First-principles data

Within r²SCAN+rVV10, Cu$_{2}$Y$_{7}$Te$_{2}$ [Imm2, No. 44] is found to have a bulk modulus B of 62 GPa.
Sr5Cu2O8 [I4/mmm] was studied in r²SCAN+U, where its ρ equals 5.42 g/cm³ and its E$_{compound}$ − E$_{competing}$ phases equals 39 meV atom⁻¹.
Within HSE06, ordered Mg$_{0.25}$Hg$_{0.75}$Te [P-43m, No. 215] is found to have a calculated band gap of 0.77 eV.
Rb2Sn2O3 [R-3m] was studied in r²SCAN+rVV10, where its mean atomic volume equals 22.6 Å³/atom. When it is measured, the volume is 23.07 Å³/atom (diffraction).
Within r²SCAN, pyrochlore Hf$_{2}$Y$_{2}$O$_{7}$ is found to have a ΔH$_{f}$ of -3.83 eV atom⁻¹.
SrGeSe$_{2}$ [Pmc2$_{1}$, No. 26] was studied in r²SCAN+rVV10, where its calculated E$_{g}$^dir equals 0.97 eV.
Within r²SCAN, CaGeO$_{3}$ [P-1, No. 2] is found to have a magnetic moment per atom of 0.00 μ_B/atom.
Within r²SCAN, Sn$_{4}$Cu$_{4}$Pr$_{3}$ [Immm, No. 71] is found to have a ΔH$_{f}$ of -0.58 eV atom⁻¹.
Tc$_{2}$NbTi [Fm-3m, No. 225] was studied in r²SCAN, where its ρ equals 9.08 g/cm³, its E$_{compound}$ − E$_{competing}$ phases equals -9 meV atom⁻¹, its cohesive energy (E$_{coh}$) equals 6.43 eV atom⁻¹ and its electronic density of states at the Fermi level N(E$_{F}$) equals 0.77 per eV per atom.
RuP$_{4}$ [C222$_{1}$, No. 20] was studied in r²SCAN, where its G-modulus equals 118 GPa and its Young modulus equals 283 GPa.
Within r²SCAN, Cu$_{3}$La$_{4}$O$_{4}$S$_{4}$ [I-42m, No. 121] is found to have a ρ of 5.84 g/cm³, an E$_{compound}$ − E$_{competing}$ phases of 11 meV atom⁻¹, a cohesive energy (E$_{coh}$) of 5.76 eV atom⁻¹ and an electronic density of states at the Fermi level N(E$_{F}$) of 0.42 per eV per atom.
PbHfB$_{2}$O$_{6}$ [R-3, No. 148] was studied in HSE06, where its lattice contribution to the thermal conductivity at room temperature, maximum over all directions (Boltzmann transport, HSE06) equals 2.48 W/mK.
KNa2GaS3 [P21/c] was studied in r²SCAN, where its bulk modulus B equals 28 GPa.
Within r²SCAN+rVV10, Ge$_{2}$Te$_{3}$ [C2/m, No. 12] (temperature: 300) is found to have a phonon thermal conductivity along the c axis at room temperature from r2SCAN Boltzmann transport calculations of 0.36 W/mK.
The (114) facet of ordered HgTe$_{0.25}$Se$_{0.25}$S$_{0.5}$ [I-42m, No. 121] was studied in r²SCAN+rVV10, where its E$_{surf}$ equals 0.29 J/m².
Within r²SCAN+rVV10, chalcopyrite SnMgP$_{2}$ is found to have a mean atomic volume of 24.8 Å³/atom.